Compound	Symmetry	System	Theory	Result	experiment
CsNa₂Bi	Pmmn, no. 59	neutral Cs monovacancy, 32 atoms/cell	DFT (PBEsol)	density of states within about 0.4 eV of the Fermi level 0.720 states/eV per atom	-
Pb2SSe	I41/amd	-	HSE06 hybrid DFT	computed band gap 0.8 eV	PbS0.5Se0.5 (alloy, Fm-3m): band gap = 0.33 eV (300 K)